Simulation summary

Task: estimate the B3LYP result for cubic KTaO₃.
Answer: lattice constant a 4.017 Å
In the lab, it shows a = 3.989 Å (cubic perovskite).

Task: estimate the rVV10 result for RbPb₂Br₅ [I4/mcm, No. 140].
Answer: formation energy -1.18 eV per atom

Q: What does r2SCAN+rVV10 give for La3Ni [Pnma]?
A: The lattice constant a is 7.011 Å, the lattice constant b is 10.107 Å and the lattice constant c is 6.645 Å.

Task: estimate the RPBE result for Mo [Im3̄m, No. 229].
Answer: lattice constant a 3.175 Å
Measurements on it find a = 3.15 Å (bcc, 298 K).

Task: estimate the PBE result for cubanite (CuFe2S3) [Pnma].
Answer: formation energy -0.39 eV per atom

Task: estimate the PBE result for hexagonal MgB₂.
Answer: bulk modulus 148 GPa
Experiment gives it a bulk modulus of 143.9 GPa (ceramic, resonant ultrasound spectroscopy).

Q: What does rev-vdW-DF2 give for hexagonal La₂O₃?
A: The isotropic shear modulus is 43.1 GPa, the isotropic Young's modulus is 115 GPa, the isotropic Poisson's ratio is 0.339, the elastic constant C11 is 207 GPa, the elastic constant C12 is 125 GPa and the elastic constant C13 is 83.1 GPa.

Q: What does optB86b-vdW give for spinel FeCr2S4 [Fd-3m]?
A: The volume is 16.9 Å³ per atom.
When it is measured, the volume is 17.85 Å³/atom (diffraction).

Q: What does rVV10 give for L12 LaPd3 [Pm-3m]?
A: The formation energy is -0.80 eV per atom.

Q: What does r2SCAN, at 300 K with vibrations give for half-Heusler NbFeSb?
A: The volume is 17.5 Å³ per atom.

Task: estimate the optB86b-vdW result for tetragonal Na₃PS₄ [P4̄2₁c, No. 114].
Answer: lattice constant a 6.909 Å and lattice constant c 7.041 Å
When Na3PS4 (P-421c) is measured, a = 6.952, c = 7.076 Å (tetragonal).

Q: What does vdW-DF-cx give for C15 LuAl₂?
A: The volume is 18.9 Å³ per atom.

Q: What does HSE06+D3 give for ErPt3 [Pm-3m]?
A: The lattice constant a is 3.996 Å.
In the lab, it shows a = 4.05 Å (ordered Cu3Au type).

Task: estimate the vdW-DF2 result for orthorhombic Cr₇C₃.
Answer: volume 9.9 Å³ per atom
As measured, Cr7C3 (Pnma) has a volume of 9.63 Å³/atom (diffraction).

Q: What does vdW-DF2 give for BeTe [F-43m]?
A: The lattice constant a is 5.779 Å.
In the lab, it shows a = 5.61 Å (sphalerite).

Task: estimate the HSEsol result for zinc-blende CdTe.
Answer: theoretical least direct gap 1.51 eV
In experiments on it, the band gap is 1.5 eV (bulk).

Q: What does r2SCAN give for Li₃Al₂ [R3̄m, No. 166]?
A: The formation energy is -0.19 eV per atom.

Task: estimate the RPBE result for rutile MgF₂ [P4₂/mnm, No. 136].
Answer: elastic constant C33 173 GPa, elastic constant C44 47.2 GPa and elastic constant C66 75.4 GPa
In the lab, it shows a C33 of 199 GPa (tetragonal, single crystal, 298 K), a C44 of 55.2 GPa (single crystal, 298 K, ultrasonic pulse) and a C66 of 97.8 GPa (single crystal, 298 K, ultrasonic pulse).

Q: What does vdW-DF-cx give for hcp Re [P63/mmc]?
A: The bulk modulus is 390 GPa.
Measurements on it find a bulk modulus of 370 GPa.

Q: What does r2SCAN+D4, Reuss's bound, as under hydrostatic pressure give for Ca₂N [R3̄m, No. 166]?
A: The bulk modulus is 35 GPa.
In experiments on it, the bulk modulus is 48.9 GPa (powder, synchrotron XRD in a diamond anvil cell without pressure medium).

Task: estimate the rVV10 result for D03 Fe₃Al.
Answer: isotropic shear modulus 75.9 GPa, isotropic Young's modulus 199 GPa, isotropic Poisson's ratio 0.313, elastic constant C11 215 GPa, elastic constant C12 159 GPa and elastic constant C13 159 GPa
When it is measured, the Young's modulus is 140 GPa (DO3, listed for Cr-containing Fe3Al (about 5% Cr, minor Mo, Nb, Zr, B)), the C11 is 179 GPa (sound velocities) and the C12 is 131 GPa (sound velocities).

Task: estimate the r2SCAN+rVV10 result for xenotime YbPO₄.
Answer: spin moment of Yb 0.97 μB

Q: What does r2SCAN0 give for Pb₂V₂O₅(SeO₃)₂ [P1̄, No. 2]?
A: The theoretical least direct gap is 4.75 eV.

Task: estimate the RPBE result for monoclinic GeP (remark: it relaxed far from the starting structure).
Answer: formation energy -0.04 eV per atom
When it is measured, the formation enthalpy is -21 kJ/mol (298.15 K).

Q: What does AM05 give for Ti₄O₇ [P1̄, No. 2]?
A: The volume is 10.4 Å³ per atom.
When it is measured, the volume is 10.56 Å³/atom (diffraction).

Task: estimate the r2SCAN+D3 result for fluorite CdF₂ [Fm3̄m, No. 225].
Answer: bulk modulus 116 GPa
As measured, CdF2 (Fm-3m) has a bulk modulus of 100.56 GPa (fluorite, 295 K, isothermal, ultrasonic pulse).

Q: What does MS2 give for graphite (C) [P63/mmc]?
A: The lattice constant a is 2.454 Å and the lattice constant c is 7.185 Å.
Measurements on it find a = 2.46, c = 6.67 Å (graphite).

Task: estimate the revTPSS result for zinc-blende HgSe [F4̄3m, No. 216].
Answer: elastic constant C33 54.8 GPa, elastic constant C44 20.1 GPa and elastic constant C66 20.1 GPa
Experiment gives it a C44 of 23.07 GPa (0 K, 10 MHz ultrasonic pulse-echo).

Task: estimate the B3LYP result for zinc-blende InP [F4̄3m, No. 216].
Answer: TO phonon at Γ 287 cm⁻¹
Experiment gives InP (F-43m) a zone-centre TO phonon of 9.11 THz (cubic).

Q: What does LAK give for β-Ti₃Au?
A: The lattice constant a is 5.143 Å.
In experiments on it, a = 5.097 Å (A15).

Task: estimate the r2SCAN result for zircon-type EuVO₄.
Answer: lattice constant a 7.247 Å and lattice constant c 6.360 Å
Experiment gives it a = 7.241, c = 6.368 Å (zircon, 300 K, powder XRD).

Q: What does PBE give for PdCrO₂ [R3̄m, No. 166] (remark: in its own antiferromagnetic order)?
A: The magnetic moment is 0.00 μB per atom.